## rhombohedral CsTcF6 (#166)
DFT (r2SCAN) results
remark: doubtful: a missing or small moment may come from starting with too little spin, or none
electronic DOS in a window of about ±0.2 eV centered on the Fermi energy: 2.011 states/eV per atom

## trigonal plutonium(III) oxysulfide (#164), under uniaxial strain of +2.4% in the [0001] direction, other dimensions fixed
DFT (PBEsol) results
remark: without LO-TO splitting
highest Γ-point phonon frequency: 388 cm⁻¹

## trigonal Mg2Pb3SnS6 (#156)
PET-OMAD-S (machine-learned potential) results
formation energy: -0.81 eV atom⁻¹

## monoclinic bismuth tetroxide (#15), under biaxial strain of +1% in the (001) plane
evGW0@r2SCAN results
calculated lowest direct band-gap energy E_dir: 2.465 eV
experiment: unstrained BiO2 (C2/c): band gap 2.0 eV (powder)

## Ni3Sb (I4/mmm)
hybrid DFT (HSE06) results
remark: without LO-TO splitting
highest Γ-point phonon frequency: 260 cm⁻¹

## Hg5Se4Te (R3m)
GAM results
atomic volume: 34.1 Å³ per atom

## SrCa2Te3 (P-3m1)
DFT (PBEsol) results
polycrystalline transverse sound velocity: 2.270 km/s
Debye temperature Θ_D from the average sound velocity: 234.1 K

## orthorhombic LaLuAl2O6 (#44)
DFT (PBEsol) results
calculated lowest direct band-gap energy E_dir: 4.356 eV

## tetragonal ordered Hg0.5Mg0.5S0.75Te0.25 (#99)
PBEsol+D3(BJ) results
electronic DOS in a window of about ±0.2 eV centered on the Fermi energy: 0.179 states/eV per atom

## B2 AgSc (#221)
DFT (PBEsol) results
remark: without LO-TO splitting
highest Γ-point phonon frequency: 168 cm⁻¹

## tetragonal Hf2FeIr2CoGa2 (#115)
DFT (PBEsol) results
compression modulus: 213 GPa

## δ-tungsten mononitride (#187), under uniaxial strain of +4.5% in the [0001] direction, other dimensions fixed
DFT (PBEsol) results
electronic DOS in a window of about ±0.2 eV centered on the Fermi energy: 0.553 states/eV per atom
Fermi-surface average of v_F: 6.863 10⁵ m/s
energy relative to the unstrained structure: 41.36 meV per atom
σ (uniaxial, tension positive): 29.11 GPa

## AgCNS (C2/c)
DFT (PBEsol) results
remark: doubtful: it relaxed to a cell whose proportions differ from the given one's by over 8%
calculated electronic band gap: 2.20 eV
experiment: AgCNS (C2/c): band gap 3.4 eV (powder, nanostructure, diffuse reflectance)

## trigonal In3BN2P2 (#156), under biaxial strain of -2.4% in the (0001) plane
DFT (r2SCAN) results
atomic volume: 16.5 Å³ per atom

## tetragonal Cs3TaSe4 (#121)
rSCAN results
atomic volume: 51.6 Å³ per atom

## rhombohedral ordered Ti2In0.5Ga0.5C (#166)
hybrid DFT (HSE06) results
atomic volume: 14.2 Å³ per atom

## tetragonal Fr2AsOF5 (#107)
DFT (PBEsol) results
remark: doubtful: the cell isn't fully relaxed
m_e*: 0.75 m0

## rhombohedral ordered Cd0.25Mg0.75O (#166)
hybrid DFT (HSE06) results
remark: doubtful: it includes the strain energy of another functional's geometry
formation energy: -2.35 eV atom⁻¹

## trigonal LaPtSbO6 (#149)
HSE06+BSE results
remark: doubtful
E_b^exc of the direct-exciton ground state: 1.762 eV

## monoclinic ordered MgZnSi0.5Ge0.5O4 (#8), at 16 GPa
HSE06@PBE results
calculated lowest direct band-gap energy E_dir: 4.207 eV

## davemaoite (monocalcium silicate) (#221), under biaxial strain of -0.75% in the (001) plane
TPSS results
m_e*: 0.40 m0

## monoclinic C16H8F2N2O2 (#14)
r2SCAN+D3(BJ) results
atomic volume: 9.8 Å³ per atom
experiment: volume 10.15 Å³/atom (100 K, diffraction)

## SnZnSeTe (Cc)
DFT (PBEsol) results
remark: doubtful: the gap is so narrow that the bands may be inverted
m_e*: 0.26 m0

## Fe3PtNi2 (P3m1)
DFT (r2SCAN) results
electronic DOS in a window of about ±0.2 eV centered on the Fermi energy: 0.992 states/eV per atom
spin polarization near the Fermi level: -70.49 %
largest single-site spin moment (m_max): 3.008 μ_B
μ_orb of the most magnetic element: 0.051 μ_B

## Mg5Ni3O8 (R-3m), spins up-up-down
DFT (PBEsol) results
net spin moment: 0.12 Bohr magnetons per atom

## TaCoSi (F-43m)
DFT (PBEsol) results
atomic volume: 14.4 Å³ per atom

## Hf3Cr2C2N3 (R3m)
DFT (PBEsol) results
net spin moment: 0.35 Bohr magnetons per atom

## cubic Pt7Ir (#225)
DFT (PBEsol) results
formation energy: 0.04 eV atom⁻¹

## PdPt2BiTe (P21/m)
SCAN results
remark: doubtful: it includes the strain energy of another functional's geometry
formation energy: -0.17 eV atom⁻¹

## trigonal CdZrN2 (#156), cell parameters taken from ZnZrN2
PET-MAD-S 1.6 (machine-learned potential) results
stiffness matrix element C11: 426.0 GPa
stiffness matrix element C12: 186.7 GPa
stiffness matrix element C13: 219.1 GPa
stiffness matrix element C33: 457.1 GPa
stiffness matrix element C44: -96.78 GPa

## monoclinic ordered In0.625Ga0.375As (#6)
DFT (PBEsol) results
atomic volume: 26.1 Å³ per atom

## Hf4FeAl2O (P-3m1)
DFT (PBEsol) results
atomic volume: 16.4 Å³ per atom